Simulation summary

Task: estimate the r2SCAN result for C3 Hf2 Tl2 Zr2 in P-3m1 (no spin).
Answer: volume 17 Å³/atom

In the lab, O3 Si1 Sr1 (C2/c) shows a volume of 14.87 Å³/atom (293 K, diffraction).
Task: estimate the r2SCAN result for O3 Si1 Sr1 in P6_3/mmc.
Answer: volume 12 Å³/atom